LiSm2IrO6 (P21/c): theory against experiment

### Volume
| source | value | notes |
|---|---|---|
| r2SCAN meta-GGA | 11.74 Å³/atom | calculated |
| GGA-PBE | 12.03 Å³/atom | calculated |
| lab | 11.79 Å³/atom | diffraction |